Crystal, Space group, System, experiment, Functional, Remark, Result
hexagonal NaSnP, "P6_3mc, hexagonal", -, -, "the RPA on parting layers (on PBEsol's orbitals, with r2SCAN+rVV10's spacing and relaxation)", -, exfoliation energy by the RPA 64.8 meV/Å²
monoclinic Ag2P3, "C2/m, monoclinic", H(i) defect, -, DFT-r2SCAN, -, binding energy of one added H atom -0.94 eV; volume that one added H atom takes up 4.2 Å³; change of the cell's net moment with one H atom added 0.00 μB
rhombohedral ZnPbBiAs, "R3m, rhombohedral", -, -, r2SCAN+rVV10, -, bulk modulus 45 GPa
monoclinic Hf2Ta2C3, "C2/m, monoclinic", -, -, DFT-r2SCAN, -, net magnetic moment 0.00 μB/atom
tetragonal Cu4Zn5(001) surface, "P4/mmm, tetragonal", -, -, r2SCAN+rVV10, -, work function 4.26 eV
ThGe, Fm-3m, -, -, DFT-r2SCAN, -, formation energy -0.92 eV/atom
trigonal Nb2PdTe6, "P-31m, trigonal", -, -, r2SCAN+rVV10, -, formation energy -0.34 eV/atom
hexagonal ThRhSn, "P-62m, hexagonal", -, -, DFT-r2SCAN, -, bulk modulus 129 GPa
tetragonal thorium germanate, "I4_1/amd, tetragonal", -, -, DFT-HSE06, -, static dielectric constant 13.2
Hg2CdTe2Se, Cmc21, interstitial Cl, -, a hydrogen-like model (on r2SCAN+rVV10's band mass), a hydrogen-like estimate, "defect's donor level by HSE06, below the conduction-band bottom 0.00 eV; defect's deepest level by HSE06, from the nearer band edge 0.00 eV"
trigonal Zr9C4O2, "P-3c1, trigonal", -, -, DFT-r2SCAN, -, volume 15.1 Å³/atom
defect chalcopyrite zinc aluminum selenide, -, -, volume = 23.58 Å³/atom (diffraction), DFT-r2SCAN, -, volume 24.1 Å³/atom
monoclinic Sr2MnSn2O8(100) surface, "C2/m, monoclinic", -, -, the study of adsorption in HSE06+D4 (starting from r2SCAN's structures), -, adsorption energy of CO by HSE06+D4 -0.49 eV
tetragonal Rh2HfIn, "I4/mmm, tetragonal", -, -, DFT-r2SCAN, -, shear modulus 82 GPa; Young's modulus 216 GPa
Na3Ba7Ir2, Cmmm, -, -, DFT-r2SCAN, -, computed band gap 0.00 eV
hexagonal Mn3Ni(0001) surface, "P6_3/mmc, hexagonal", -, -, DFT-r2SCAN, -, work function 4.59 eV
tetragonal AgAu5Si, "P4/mmm, tetragonal", -, -, DFT-r2SCAN, -, density 15.14 g/cm³; energy above competing phases 6 meV/atom; cohesive energy 3.56 eV/atom; states at Fermi level 0.29 per eV per atom
Y2MoO5, Pnma, -, -, r2SCAN+U, -, bulk modulus 199 GPa
tetragonal W2CuAl5, "P-4m2, tetragonal", -, -, DFT-PBEsol, -, density 8.20 g/cm³; energy above competing phases 10 meV/atom; states at Fermi level 0.10 per eV per atom
Ta2Se, C2/m, (001) surface, -, RPBE, -, adsorption energy of O by RPBE -0.82 eV
monoclinic CaCuAs2O7, "P2_1/c, monoclinic", -, -, DFT-r2SCAN, -, density 4.30 g/cm³; energy above competing phases 18 meV/atom; cohesive energy 4.58 eV/atom
orthorhombic PrLuSe3, "Cmcm, orthorhombic", -, "volume = 25.67 Å³/atom (193 K, diffraction)", r2SCAN+rVV10, -, volume 26.0 Å³/atom
cubic Ba2ZnTeO6, "Fm-3m, cubic", -, "Ba2ZnTeO6 (12-layer polytype, R-3m): band gap = 3.52 eV (powder, UV-visible absorption)", DFT-r2SCAN, -, computed band gap 1.56 eV
triclinic calcium pyrovanadate, "P-1, triclinic", -, -, DFT-HSE06, without LO-TO splitting, highest zone-center phonon frequency 973 cm-1
tetragonal Cu2AlBO4(121) surface, "I-4, tetragonal", -, -, DFT-r2SCAN, -, surface energy 0.97 J/m2
tetragonal CuCd2InS4, "I-4, tetragonal", -, -, r2SCAN+rVV10, -, density 4.82 g/cm³; energy above competing phases 6 meV/atom; cohesive energy 3.42 eV/atom
tetragonal SrThV2O8, "I-4m2, tetragonal", -, -, "the study of doping limits (r2SCAN, against HSE06's band edges)", -, n-type doping limit below the conduction-band bottom 0.39 eV; p-type doping limit above the valence-band top 2.51 eV
trigonal Na2NbI6, "P321, trigonal", -, -, r2SCAN+rVV10, -, density 4.45 g/cm³; energy above competing phases 59 meV/atom; cohesive energy 2.89 eV/atom
InSiTe3, P-31m, -, -, DFT-HSE06, -, computed band gap 0.95 eV
monoclinic Hf3CoGe3(10-1) surface, "C2/m, monoclinic", spin-paired calculation, -, DFT-r2SCAN, -, surface energy 1.82 J/m2
monoclinic Ba4Mo3O10, "P2_1, monoclinic", -, -, DFT-HSE06, -, computed band gap 1.26 eV
hexagonal AlTaN2, "P6_3/mmc, hexagonal", -, -, DFT-r2SCAN, -, bulk modulus 321 GPa